DFT results

r2SCAN run on V4AlC3 MAX phase (P63/mmc) finished: γ (most stable face and termination, C-rich limit) = 2.14 J/m^2, electron work function for the energetically most favorable surface orientation and termination in the carbon-rich limit = 4.24 eV
r2SCAN run on Bi2Er3Ho3Mn (No. 189), (10-10) surface plane finished: surface formation energy = 0.90 J/m^2
r2SCAN+rVV10 run on CdKSe3Y (No. 63), (010) surface plane finished: electron affinity at the semilocal level = 1.11 eV, semilocal ionisation potential IP = E_vac − E_V = 3.62 eV
r2SCAN run on pyrite-type PdSe2, (100) surface plane finished: ΔE_OH* (r2SCAN) = 1.27 eV, ΔE_OOH* (r2SCAN) = 4.40 eV, ΔE_ad(OH) − ΔE_ad(OOH) from DFT with r²SCAN = -3.129 eV
r2SCAN+rVV10 run on Ge3Pt2 (No. 62) finished: formation energy from the elements = -0.42 eV atom⁻¹
r2SCAN run on CrSi (No. 198) finished: mass per unit volume = 5.39 g/cm³, energy above the convex hull of competing phases = 70 meV atom⁻¹, cohesive energy = 4.25 eV atom⁻¹, total density of states (TDOS) at E_F = 0.39 per eV per atom; vs experimental value: density 5.44 g/cm³ (FeSi type)
r2SCAN+rVV10 run on NbZn2Ga (P4/mmm), (111) surface finished: work function Φ = 4.67 eV
the study of a defect (r2SCAN, against HSE06's band edges) run on O3ScY (No. 73), Cu interstitial (Cu_i) finished: defect formation energy for a midgap Fermi level, minimized over the allowed atomic chemical potentials = 2.25 eV, ΔE_f of the interstitial (E_F at mid-gap, μ of the pure element) = 2.25 eV
HSE06+D3 run on Ag2GeSeTe2 (No. 36) finished: mean atomic volume = 27.9 Å³ per atom
r2SCAN+rVV10 run on C2SiTi4 (No. 63) finished: modulus of rigidity = 125 GPa, E = 308 GPa
r2SCAN run on AlGeZr2 (No. 11), (010) surface plane finished: work function Φ = 3.83 eV
HSEsol run on In8Te16VY7 (No. 166) finished: mean atomic volume = 31.8 Å³ per atom
r2SCAN run on AlGe24Pt11 (No. 10) finished: formation energy from the elements = -0.28 eV atom⁻¹
r2SCAN run on monoclinic Ga2S3 finished: mean atomic volume = 22.0 Å³ per atom; vs experimental value: volume 21.34 Å³/atom (294 K, diffraction)
the study of a defect (r2SCAN+rVV10, against HSE06's band edges, with one trapped carrier's self-interaction removed) run on Cd5S4Se (No. 160), As on the Se site (As_Se) finished: defect formation energy for a midgap Fermi level, minimized over the allowed atomic chemical potentials = 0.95 eV
the study of adsorption in BEEF-vdW (on RPBE's structures) run on HfZr3 (P6/mmm), (40-41) surface, slab: large finished: BEEF-vdW error estimate for E_ads(H) = 0.09 eV
r2SCAN run on Be24BrNb16Si8 (No. 1), nonmagnetic calculation finished: mass per unit volume = 5.49 g/cm³, cohesive energy = 5.04 eV atom⁻¹, total density of states (TDOS) at E_F = 0.259 per eV per atom
r2SCAN+rVV10 run on PdTiZr (No. 129), (110) surface plane finished: surface formation energy = 2.12 J/m^2
r2SCAN run on Si2Zr (No. 181) finished: mean atomic volume = 16.6 Å³ per atom; vs experimental value: Si2Zr (Cmcm): volume 16.79 Å³/atom (diffraction)
HSE06 run on Cd4SiS6 (Cc) finished: computed E_g = 2.56 eV; vs experimental value: band gap 2.75 eV (monoclinic)
r2SCAN run on KNbS2 (No. 194) finished: bulk modulus B = 78 GPa
r2SCAN+rVV10 run on As3HgS6Tl (No. 14) finished: mass per unit volume = 4.99 g/cm³, energy above the convex hull of competing phases = 0 meV atom⁻¹, cohesive energy = 3.04 eV atom⁻¹; vs experimental value: density 5.036 g/cm³ (simonite, single crystal, calculated from cell, X-ray cell)
the study of doping limits (r2SCAN, against HSE06's band edges) run on AlGa3P4 (No. 215) finished: n-type dopability limit below the conduction-band minimum (CBM) = -0.29 eV, p-type pinning level E_pin − E_VBM = -0.38 eV
HSE06 run on O6PbSr2Te (No. 12) finished: mean atomic volume = 15.2 Å³ per atom
r2SCAN run on Ca2GaNSn (No. 11) finished: mean atomic volume = 22.4 Å³ per atom
r2SCAN+U run on Y7Cu16NiO32 (P1) finished: formation energy from the elements = -1.77 eV atom⁻¹
DD-RSH-CAM with spin-orbit coupling run on Ag2GeO3 (P212121) finished: computed E_g = 2.09 eV; vs experimental value: Ag2GeO3 (phase not stated): band gap 1.8 eV
r2SCAN run on FeIr4 (No. 87) finished: modulus of rigidity = 177 GPa, E = 449 GPa
r2SCAN run on Ta5W3 (No. 123), (112) surface plane finished: work function Φ = 4.18 eV
r2SCAN, against HSE06's band edges run on chalcopyrite BCuSe2, Cr on the B site (Cr_B) finished: donor depth below E_c = 1.83 eV, E_A − E_V = 1.28 eV, distance of the deepest charge transition level from the closer band edge = 1.11 eV
r2SCAN+U run on MgNiGeO4 (Imma), neutral Ni vacancy finished: net magnetic moment of the vacancy supercell relative to the pristine supercell = 2.2 Bohr magnetons
the study of a defect in HSE06 (with r2SCAN+rVV10's lattice and size correction) run on Se3TeZn4 (No. 160), F on the Se site (F_Se) finished: E_A − E_VBM of the defect (HSE06) = 1.18 eV, HSE06-calculated depth ΔE of the deepest defect level from the closer of E_c and E_v = 0.38 eV, HSE06 depth of the F donor level below the CBM = 0.38 eV